Computed values

- trigonal K3Ta2BiO9 (P-3m1), Hf_Ta center, site fraction 1/4: LDA (remark: doubtful) net μ_spin per cell 0.021 Bohr magnetons, max. atomic spin moment ms 0.003 Bohr magnetons
- monoclinic MgBeSe2 (Cm), (0 1 0)-oriented surface, thickness t = 5.8 Å: HSE06 ⟨dNN⟩ 2.270 Å, film thickness measured between the outermost atomic centers 4.269 Å, minimum atomic pair distance r_min 2.138 Å
- IrCo2Ga (F-43m), (110) surface, 4.1 Å film: r2SCAN surface energy per unit area 1.8 J m-2
- cubic MgSc3N (Pm-3m), V_N^{0} center, periodic cell with 35 atoms: LDA near-Fermi-level density of states (DOS, window half-width ≈ 0.4 eV) 0.973 states/eV per atom
- Ca4PtAu, (101) film, about 12 Å thick ({111} on the underlying cubic axes), with Mg for the outermost Ca: PBEsol vacuum work function 3.8 eV
- LiSnBr3 (R3c), (11-20) surface, 3.6 Å film: rev-vdW-DF2 EA 3.2 eV
- LaPtGaN (P4/nmm), neutral Ga-on-La antisite, 32-atom cell: PBEsol near-Fermi-level density of states (DOS, window half-width ≈ 0.4 eV) 0.334 states/eV per atom
- trigonal ordered Sn0.5Ge0.5Se (P3m1), Bi_Ge center (site 2 of 3), site fraction 1/9: optB88-vdW (remark: doubtful: it includes the strain energy of another functional's geometry) substitutional energy 0.5 eV
- Li2CuSn2 (I41/amd), (101) surface, 8.6 Å film: r2SCAN vacuum work function 3.7 eV
- trigonal PdNi3GeSi (P3m1), (11-20)-oriented surface, thickness t = 4.0 Å: r2SCAN surface energy per unit area 1.6 J m-2
- rhombohedral CrNbCN (R3m), (11-20)-oriented surface, thickness t = 6.1 Å: r2SCAN (remark: doubtful) surface energy per unit area 2.8 J m-2
- Ga7P6Sb (R3m), neutral Ga vacancy (site 4 of 7), 42-atom cell, from the pure elements: PBEsol (remark: doubtful) defect formation enthalpy ΔHf 3.9 eV
- monoclinic La2NiPtO6 (C2/m), Ga_Ni center, site fraction 1/4: PBEsol (remark: not the ground state) net μ_spin per cell 5 Bohr magnetons, max. atomic spin moment ms 1.300 Bohr magnetons
- rhombohedral ordered In0.25Al0.75N (R3m), (11-20)-oriented surface, thickness t = 6.4 Å: r2SCAN ionisation energy 5.5 eV
- tetragonal RuRh2Co (P4/mmm): PBEsol C12 107.4 GPa, C13 200.6 GPa, C33 420.4 GPa, C44 210.7 GPa, max. atomic spin moment ms 1.663 Bohr magnetons, VRH Poisson's ratio 0.247
- orthorhombic H2MoO3Cl2 (Pmn21): rev-vdW-DF2 lattice constant a 9.092 Å, b-axis lattice constant 3.866 Å, c lattice constant 6.928 Å [experimental value: a = 9.23, b = 3.89, c = 6.913 Å (diffraction, on the paper's own axes)]
- rhombohedral Mg2Ni3As (R-3m): AM05 near-Fermi-level density of states (DOS, window half-width ≈ 0.4 eV) 0.502 states/eV per atom
- tetragonal ZrPt7Ge2 (I4/mmm): r2SCAN V/N 16 Å3/atom
- orthorhombic Ca2IrPtN2 (Pmmm): r2SCAN lattice constant a 3.725 Å, b-axis lattice constant 3.774 Å, c lattice constant 7.191 Å, D_calc 8.138 g/cc, ⟨dNN⟩ 2.114 Å, average distance from Pt to its 2 nearest neighbors 1.887 Å
- rhombohedral FrLuS2 (R-3m): PBEsol C44 28.37 GPa, VRH Poisson's ratio 0.242, isotropic aggregate VP 3.528 km s⁻¹, vt (polycrystal) 2.058 km s⁻¹, Debye temperature ΘD from the average sound velocity 225.3 K
- orthorhombic Sc2InN3 (Cmcm), (0 0 1)-oriented surface, thickness t = 4.5 Å: HSEsol EA 2.2 eV
- orthorhombic MgZrPt2 (Cmcm): HSE06 computed bandgap 0.0 eV
- monoclinic Rb4Hg2O (C2/m), (0 1 0)-oriented surface, thickness t = 10.6 Å: HSE06 (remark: doubtful: it includes the strain energy of another functional's geometry) surface energy per unit area 0.1 J m-2
- wolframite-type MgWO4, Rh_W center, site fraction 1/8: HSE06 computed widest gap in the density of states around EF 2.119 eV, computed E_LUMO − E_HOMO 2.119 eV, net μ_spin per cell 3 Bohr magnetons, max. atomic spin moment ms 1.163 Bohr magnetons [experimental value: undoped MgWO4 (wolframite, monoclinic, P2/c): band gap 4.06 eV]
- hexagonal LaRh6Si3Sb (P-6m2), Pb_Si center, site fraction 1/9: r2SCAN-L near-Fermi-level density of states (DOS, window half-width ≈ 0.4 eV) 0.434 states/eV per atom
- orthorhombic Ir2Co3Ag (Pmm2): PBEsol+DMFT computed bandgap 0.0 eV
- Mg4Te3Se (Pm-3m): PBEsol computed bandgap 0.4 eV
- InGa4AlAs3N3 (P1): PET-MAD-S 1.6 (machine-learned potential) isotropic aggregate VP 5.642 km s⁻¹, vt (polycrystal) 3.148 km s⁻¹, Debye temperature ΘD from the average sound velocity 407.5 K
- hexagonal TiPtGa (P63/mmc), (11-20)-oriented surface, thickness t = 8.7 Å: PBEsol computed bandgap 0.0 eV
- rhombohedral CaZnSbH (R-3m), (11-20)-oriented surface, thickness t = 8.6 Å: TM computed bandgap 1.3 eV
- rhombohedral RuIr4 (R-3m), (10-11)-oriented surface, thickness t = 9.3 Å: optPBE-vdW near-Fermi-level density of states (DOS, window half-width ≈ 0.2 eV) 1.188 states/eV per atom
- tetragonal FePt2Zn (P4/mmm), (1 1 0)-oriented surface, thickness t = 7.8 Å: PBEsol+DMFT long-time d-shell moment in the paramagnet (maximum over sites) 2.858 Bohr magnetons, max. instantaneous d moment 2.989 Bohr magnetons